r2SCAN+rVV10 run on Cu2CdGeTe4 in I-4 finished: shear modulus = 22 GPa, Young's modulus = 58 GPa
G0W0 with spin-orbit coupling run on Ba1 N2 Zr1 in P4/nmm, No. 129 finished: computed band gap = 2.15 eV; vs measured: band gap 1.97 eV (polycrystal, optical absorption edge)